Compound  Symmetry  System  Method  Remark  Computed band gap [eV]  lab value
HfCrC  P3m1  -  DFT-PBEsol  -  0.00  -
Zr2S2SeTe  Cm  -  r2SCAN+D3(BJ)  -  0.49  -
MgSe2Te3Zn4  #160  +2% [1-100] uniaxial strain, lateral dimensions fixed  AM05  -  0.53  -
NTiV  #123  -  PBEsol+SOC  -  0.00  -
NaRbS  #129  -  vdW-DF  -  2.32  -
CuMgSc  #63  -  DFT-HSE06  -  0.00  -
GeMoSi  #153  under 6 GPa pressure  DFT-HSE06  -  0.49  -
CuGeY  #186  with the lattice vectors of CuYSn  DFT-r2SCAN  -  0.00  -
AlHfPd2  P4/mmm  -  WC  -  0.00  AlHfPd2 (L2_1, Fm-3m): band gap = 0 eV (a metal, no gap)
Bi3Ga2In  #119  -  HISS  -  0.00  -
KLaS2  #166  -  DFT-HSE06  -  3.53  KLaS2 (R-3m): band gap = 3.82 eV (doped, band edge in photoluminescence excitation)
hexagonal La2O3  P-3m1  -  DFT-HSE06  -  5.31  band gap = 5.4 eV (single crystal, optical absorption edge)
Ba2SSe  #160  -  BLYP  -  2.27  -
KNa2Au3P2  R-3m  +3% shear strain between [1-100] and [0001]  DSH  -  1.21  -
AcAs2N2PZn2  #42  -  rSCAN  doubtful: the gap is so narrow that the bands may be crossed or inverted  0.10  -
Na3SH  Pm-3m  -  DFT-HSE06  -  4.30  -
K2GeF6  Fm-3m  -  optB88-vdW  -  6.37  -
GeMo4Si7  #25  -  DFT-HSE06  -  0.00  -
CoIrRuTa  #47  -  DFT (LDA)  -  0.00  -
Pb4S2SeTe  #8  -  TPSSh  -  1.55  -
STe2Zn3  #9  -  DFT-HSE06  -  2.29  -
YSc2Rh3  P4/mmm  -  DFT-HSE06  -  0.00  -
Ca2SSe  #123  (001) in-plane biaxial strain of +0.75%  TASK  -  3.66  -
Ba2Al6BiSb  Amm2  -  HISS  -  0.00  -